Simulation summary

TiPt₂Se₄Te₂ in P3̄m1 was studied in mTASK, where its calculated electronic band gap equals 0.00 eV.
Within PET-OMat-S (machine-learned potential), Pb₃CdSnS₅ in R3m ([0001] axis strained uniaxially by +1%) is found to have a lowest zone-centre optic mode frequency (negative when imaginary) of 28.17 cm-1.
Within PBEsol, RuNi₂Al₃ in P4/mmm is found to have an E_f of -0.68 eV/atom.
Within r2SCAN, In₂AlP₂As in P3m1 is found to have an E_f of -0.46 eV/atom.
Within SG4, CaPdRhP₂ in I4̄m2 is found to have a DOS within ~0.2 eV of EF of 0.495 states/eV per atom.
Within PET-OMAD-S (machine-learned potential), CaMg₂Bi₂ in P3̄m1 is found to have an average lattice thermal conductivity at room temperature of 3.567 W/m-K, a basal-plane (⊥ c) lattice thermal conductivity at room temperature of 3.551 W/m-K, a lattice thermal conductivity in the c direction at room temperature of 3.597 W/m-K and a Tr(κL)/3 at room temperature with zero isotopic mass variance of 3.580 W/m-K. Experimentally, it has a thermal conductivity of 2.91 W/(m K) (polycrystal, 295 K, less the electrons' part, measured total less Wiedemann-Franz electronic part).
Within PET-OMat-S (machine-learned potential), K2RuClBr5 in I4mm is found to have a lowest zone-centre optic mode frequency (negative when imaginary) of -26.93 cm-1.
Within LDA, Cs₂Cd₂OSe₂ in C2/m is found to have an E_f of -1.11 eV/atom.
NaLiTe in F4̄3m was studied in AM05, where its elastic constant C44 equals 10.99 GPa, its isotropic Poisson ratio (VRH) equals 0.283, its speed of sound (longitudinal, polycrystalline) equals 3.535 km s⁻¹, its transverse acoustic velocity vT in polycrystalline form equals 1.944 km s⁻¹ and its θD from the mean sound velocity equals 211.6 K.
Within mBEEF, Mg3Te2Cl2 in I213 is found to have a harmonic average of the effective mass of holes over crystal directions of 0.791 m_e.
BeB₂C₂ in Pnnm was studied in PBEsol, where its E_f equals 0.02 eV/atom.
HPbSeCl in C2/m was studied in r²SCAN+rVV10, where its E_f equals -0.67 eV/atom.
BaTiN₂ in I4̄2d (5 GPa) was studied in DD-r²SCANH, where its calculated electronic band gap equals 3.02 eV.
Within PET-MAD-S 1.6 (machine-learned potential), MgAgP in P4/nmm (remark: without LO-TO splitting) is found to have a highest-frequency Γ mode without LO–TO splitting of 333 cm-1.
Within PBEsol, Pb2BiNbO6 in P4/mmm is found to have a volume per atom of 15.0 Å³/atom.
Within PBEsol, Sr₂Au₃Ge in R3̄m ((0001)-plane biaxial strain: -0.75%) is found to have a lowest zone-centre optic mode frequency (negative when imaginary) of 42.55 cm-1.